DFT results

Formula; Symmetry; System; Theory; Remark; Theoretical band gap [eV]; observed
SnSe2; R-3m; -; HSE; -; 1.04; SnSe2 (1T layered hexagonal (trigonal), P-3m1): band gap 1.21 eV (77.6 K, scanning tunneling spectroscopy)
Pb2MgSe3; Immm, no. 71; +3% biaxial strain in the (001) plane, other dimensions held; HSE; -; 1.31; -
In5SiS4; I4/m, no. 87; -; r²SCAN; -; 0.00; -
Pb2ZrSnO6; Pmm2; +2% biaxial strain in the (001) plane, other dimensions held; MS1; -; 2.91; -
Sn2NiF6; P-3, no. 147; no spin; LDA+U; -; 0.00; -
Cd6S2SeTe3; Cm, no. 8; +2% biaxial strain in the (001) plane; GW (G0W0@r2SCAN); -; 1.23; -
Al6PSb5; Pmmm, no. 47; at 3 GPa; LAK; -; 0.00; -
Co4ZnGa3; P4/mmm; -; HISS; -; 0.00; -
TiPtSe2Te2; P-3m1, no. 164; -; vdW-DF-cx; -; 0.00; -
Sr2LuFeO6; Fm-3m, no. 225; -; WC; not the ground state; 0.22; -
CrCdO6I; P-31c, no. 163; spins ferromagnetic; GGA-PBEsol; -; 0.00; -
Cu2InSn; Cmmm; -; LDA (VWN); -; 0.00; -